DFT results

When scheelite-type GeO4Zr is calculated with PBE+rVV10L, the computed energy band gap is 3.91 eV.
We ran DFT-PBEsol on a neutral Ga vacancy in a sheet of GaSe (36-atom cell) and found that its E_vac − EF is 5.68 eV.
We ran DFT-PBEsol on Sc6GaB2Al3N12 in P31m (remark: doubtful: the cell and its end members may not have kept one structure) and found that its Sc2GaAlN4–Sc2BAlN4 mixing energy (P3m1 endmembers as reference) is -18.48 meV/atom.
When a two-dimensional (2D) nanosheet of I2Mn in P-3m1 (3 layers) is calculated with rev-vdW-DF2 (remark: not the ground state), the mean nearest-neighbour (NN) spacing is 2.891 Å, the vertical height h between the lowest and highest atoms is 16.91 Å and the mean layer spacing is 6.796 Å.
We ran rev-vdW-DF2 on a two-dimensional (2D) nanosheet of F2O2W in Pmc2_1 (2 layers) and found that its cleavage energy Ecl is 0.05 J/m^2.
When the (110) B1 BaO surface (9.9 Å film) is calculated with PBE+D4, the EA is 1.25 eV. When BaO (Fm-3m) is measured, the electron affinity is 0.57 eV (powder, quoted from Tsou and Hensley).
We ran optB88-vdW on CNZr2 in R-3m and found that its density of electronic states g(E) within roughly 0.4 eV on either side of the Fermi level is 0.254 states/eV per atom.
When a two-dimensional (2D) nanosheet of BiSb3Te6 in Cm (1 layer) is calculated with PBE+D3(BJ), the EA is 4.20 eV.
We ran DFT-r2SCAN on ordered Sc0.6Al0.2Ga0.2N in Cmcm and found that its formation energy per atom is -1.53 eV per atom.
When Zn on the Ga site in Ga2S2Te in I4_1md (25% Zn) is calculated with DFT-PBEsol (remark: doubtful: the moment doesn't fit the electron count, so bands are partly filled on this k-mesh), the net spin magnetization integrated over the cell is 0.783 Bohr magnetons and the largest single-site spin moment (m_max) is 0.171 Bohr magnetons.
When Ge on the Si site (next to 4 Si and 4 Zr) in C49 Si2Zr (12.5% Ge) is calculated with DFT-r2SCAN, the lattice constant a is 3.705 Å, the length of lattice vector b is 14.90 Å, the cell parameter along the c axis is 3.680 Å, the mean dopant-site bond length (CN = 8) is 2.728 Å and the volume change per atom is 1.078 %.
When the (11-20) ordered Ta0.5Nb0.5C surface in P-6m2 (7.4 Å film) is calculated with DFT-PBE (remark: doubtful: it includes the strain energy of another functional's geometry), the γ_surf is 2.28 J/m^2.